First-principles data

MgPt [P4/mmm] by r2SCAN meta-GGA → crystallographic density Dx 11.78 g cm⁻³, mean nearest-neighbor separation 2.735 Å, a-axis lattice constant 2.970 Å, c-axis lattice parameter 3.505 Å, Pt-site bond length averaged over the 14 nearest neighbours 2.912 Å
TaGa2Al3 [P-4m2] by r2SCAN meta-GGA → crystallographic density Dx 6.628 g cm⁻³, mean nearest-neighbor separation 2.609 Å, a-axis lattice constant 3.889 Å, c-axis lattice parameter 6.648 Å, Ta-site bond length averaged over the 12 nearest neighbours 2.803 Å
Ca2Tl3Al [Cm] by r2SCAN meta-GGA → crystallographic density Dx 7.353 g cm⁻³, mean nearest-neighbor separation 2.980 Å, a-axis lattice constant 11.59 Å, lattice parameter b 4.829 Å, c-axis lattice parameter 7.743 Å, interaxial angle β in the conventional cell 131.3 degrees
orthorhombic Mg3Hf3NiPd5 [#35] by r2SCAN meta-GGA → crystallographic density Dx 9.730 g cm⁻³, mean nearest-neighbor separation 2.744 Å, a-axis lattice constant 4.583 Å, lattice parameter b 13.77 Å, c-axis lattice parameter 6.487 Å, average distance from Pd to its 14 nearest neighbors 2.998 Å
hexagonal YTaB4 [#191] by r2SCAN meta-GGA → crystallographic density Dx 8.390 g cm⁻³, mean nearest-neighbor separation 2.064 Å, a-axis lattice constant 3.138 Å, c-axis lattice parameter 7.264 Å, Ta-site bond length averaged over the 12 nearest neighbours 2.451 Å
Li2HgGeTe4 [I-42m] by r2SCAN meta-GGA → crystallographic density Dx 5.306 g cm⁻³, mean nearest-neighbor separation 2.666 Å, a-axis lattice constant 6.285 Å, c-axis lattice parameter 12.64 Å, Li-site bond length averaged over the 4 nearest neighbours 2.722 Å
orthorhombic SiSnO4 [#65] by r2SCAN meta-GGA → crystallographic density Dx 5.923 g cm⁻³, mean nearest-neighbor separation 1.833 Å, a-axis lattice constant 6.250 Å, lattice parameter b 6.422 Å, c-axis lattice parameter 2.945 Å, Si-site bond length averaged over the 6 nearest neighbours 1.826 Å
tetragonal SrHgF4 [#123], 1 + 1 superlattice by HSE06 hybrid DFT → crystallographic density Dx 6.541 g cm⁻³, mean nearest-neighbor separation 2.451 Å, a-axis lattice constant 4.031 Å, c-axis lattice parameter 5.689 Å, average distance from Sr to its 8 nearest neighbors 2.491 Å, average distance from Hg to its 8 nearest neighbors 2.443 Å
tetragonal Sc4AuAg3 [#123] by r2SCAN meta-GGA → crystallographic density Dx 7.352 g cm⁻³, mean nearest-neighbor separation 2.941 Å, a-axis lattice constant 3.411 Å, c-axis lattice parameter 13.60 Å, Au-site bond length averaged over the 8 nearest neighbours 2.925 Å
tetragonal BaNi2As2 by r2SCAN meta-GGA → crystallographic density Dx 6.690 g cm⁻³, mean nearest-neighbor separation 2.559 Å, a-axis lattice constant 4.093 Å, Ni-site bond length averaged over the 4 nearest neighbours 2.337 Å [observed: a = 4.142 Å]
tetragonal BaMnSb [#129] by DFT (PBEsol) (remark: not the ground state) → crystallographic density Dx 6.172 g cm⁻³, mean nearest-neighbor separation 2.974 Å, a-axis lattice constant 4.709 Å, c-axis lattice parameter 7.621 Å, Sb-site bond length averaged over the 4 nearest neighbours 2.760 Å
trigonal NbTiMo4 [#156] by r2SCAN meta-GGA → crystallographic density Dx 9.104 g cm⁻³, mean nearest-neighbor separation 2.712 Å, a-axis lattice constant 4.502 Å, c-axis lattice parameter 5.450 Å, Ti-site bond length averaged over the 8 nearest neighbours 2.752 Å